DFT results

HSE06@PBE predicts that the (0 1 0) facet of CdHgZnTe<sub>3</sub> [Imm2, #44] (slab thickness = 6.7 Å) has an ionization potential of 5.5 eV.
PET-OMat-S (machine-learned potential) gives LiSrAl2InP4 [P-42m] a ΔH<sub>f</sub> of -0.5 eV per atom.
Experiment gives GeO2 (P42/mnm) a formation enthalpy of -580.1 kJ/mol (298.15 K). rSCAN predicts that rutile GeO<sub>2</sub> (remark: doubtful: it includes the strain energy of another functional's geometry) has a ΔH<sub>f</sub> of -1.8 eV per atom.
DFT-PBE predicts that Sc3InO6 [R3] has an atomic volume of 12 A^3/atom.
PET-MAD-S 1.6 (machine-learned potential) predicts that the (11-20) facet of HgZn<sub>2</sub>SeTe<sub>2</sub> [P3m1, #156] (slab thickness = 6.4 Å) has a γ<sub>surf</sub> of 0.3 J/m².
DFT-r2SCAN predicts that the (11-20) surface of O3-NaCoO2 [R-3m] (8.7 Å film) has a calculated E<sub>g</sub> of 0.5 eV.
DFT-PBE gives GeBi<sub>2</sub>S<sub>2</sub>Te<sub>2</sub> [R-3m, #166] a ΔH<sub>f</sub> of 0.0 eV per atom.
DFT-PBE gives Ru<sub>2</sub>CoNiAl<sub>2</sub> [P2/m, #10] an atomic volume of 13 A^3/atom.
GLLB-SC predicts that an isolated sheet of SnPtS<sub>2</sub>Se<sub>2</sub> [P2/m, #10] (layer number N = 1) has a CBM effective mass of 0.47 m_e.
DFT-PBE predicts that the (1 0 0) facet of PdZnAl<sub>4</sub> [I422, #97] (slab thickness = 12.4 Å) has an average nearest-neighbor distance ⟨d<sub>NN</sub>⟩ of 2.568 Å, a height difference between the highest and lowest nuclei in the film of 10.63 Å and a shortest interatomic distance d<sub>min</sub> of 2.511 Å.
When GdNi5 (P6/mmm) is measured, the formation enthalpy is -165 kJ/mol (powder, direct synthesis calorimetry). MACE-MPA-0 (machine-learned potential) predicts that GdNi5 [P6/mmm] has a ΔH<sub>f</sub> of -0.3 eV per atom.
PET-OMat-S (machine-learned potential) gives Mg<sub>2</sub>CdC<sub>3</sub>N<sub>6</sub> [C2/m, #12] an isotropic aggregate V<sub>S</sub> of 3.185 km s⁻¹ and a Debye temperature from elastic constants of 465.0 K.